RuNbN2 (I41/amd) / PBE / D(E) averaged from about 0.2 eV below to about 0.2 eV above EF: 0.639 states/eV per atom
SrRuO3 (Cmcm) / PBEsol / D(E) averaged from about 0.2 eV below to about 0.2 eV above EF: 0.560 states/eV per atom / relative energy E_rel (reference: Imma structure): 29.57 meV per atom
PtPdMn2 (C2/m) / PBEsol (remark: not the ground state; doubtful) / D(E) averaged from about 0.2 eV below to about 0.2 eV above EF: 0.885 states/eV per atom / spin polarization ratio near the Fermi energy: -15.76 %
CoGa (Pm-3m), lattice fixed to that of RuGa / PBEsol / D(E) averaged from about 0.2 eV below to about 0.2 eV above EF: 0.735 states/eV per atom / Fermi velocity averaged over the Fermi surface: 2.723 10⁵ m/s / spin polarization ratio near the Fermi energy: 37.68 % / highest spin moment of any atom: 0.252 μB
CuPtNiGa (F-43m) / PBE / D(E) averaged from about 0.2 eV below to about 0.2 eV above EF: 0.542 states/eV per atom / Fermi velocity averaged over the Fermi surface: 5.326 10⁵ m/s
Ni2GaSb (Pmn21), +1.2% biaxial strain in the (001) plane / PBE / D(E) averaged from about 0.2 eV below to about 0.2 eV above EF: 0.371 states/eV per atom / strain energy Es: 1.491 meV per atom / average in-plane stress (tensile positive): 1.520 GPa
CoPt (Pm-3m) / PBEsol / D(E) averaged from about 0.2 eV below to about 0.2 eV above EF: 1.680 states/eV per atom / spin polarization ratio near the Fermi energy: -82.15 % / highest spin moment of any atom: 1.920 μB [experimental value: CoPt (CuAuI type, P4/mmm): ordered moment = 1.6 μB (for Co, atomically ordered)]
beta-Co / PBEsol / D(E) averaged from about 0.2 eV below to about 0.2 eV above EF: 1.140 states/eV per atom / Fermi velocity averaged over the Fermi surface: 3.758 10⁵ m/s / spin polarization ratio near the Fermi energy: -73.03 % / G_VRH: 116.9 GPa / Hill-averaged Young's modulus: 302.2 GPa / C11: 333.9 GPa [experimental value: Young's modulus = 199.7 GPa (β (fcc), 298 K), C11 = 225 GPa (298 K); Co (P63/mmc): shear modulus = 80 GPa (298 K)]
Nb2ZrPdSi4 (Pm), lattice fixed to that of Nb2TiPdSi4 / MS2 / D(E) averaged from about 0.2 eV below to about 0.2 eV above EF: 0.353 states/eV per atom
WMo3Ni2Pt2 (Pmm2), lattice fixed to that of WMo3Ir2Pt2 / PBEsol / D(E) averaged from about 0.2 eV below to about 0.2 eV above EF: 0.862 states/eV per atom
Hf2TiC3 (P-3m1) / PBEsol / D(E) averaged from about 0.2 eV below to about 0.2 eV above EF: 0.149 states/eV per atom
ZrSnS3Se (P3m1), lattice fixed to that of VSnS3Se / PBE / D(E) averaged from about 0.2 eV below to about 0.2 eV above EF: 0.086 states/eV per atom
Cu2Cr2PAs (P4mm), +5.4% shear, axes [110] and [001] / revTPSS / D(E) averaged from about 0.2 eV below to about 0.2 eV above EF: 0.403 states/eV per atom / spin polarization ratio near the Fermi energy: 0.05 % / highest spin moment of any atom: 2.669 μB
HfZr2TiN4 (Pmm2), +1.5% strain applied along the [100] axis / r²SCAN / D(E) averaged from about 0.2 eV below to about 0.2 eV above EF: 0.364 states/eV per atom
ordered Zr0.4Ti0.6N (I4/mmm), (001) biaxial strain, ε = +1.5% / PBEsol / D(E) averaged from about 0.2 eV below to about 0.2 eV above EF: 0.427 states/eV per atom / strain energy Es: 9.092 meV per atom / average in-plane stress (tensile positive): 8.949 GPa
CaMnPb (P4/nmm) / WC (remark: not the ground state) / D(E) averaged from about 0.2 eV below to about 0.2 eV above EF: 0.827 states/eV per atom / spin polarization ratio near the Fermi energy: -32.30 % / highest spin moment of any atom: 3.503 μB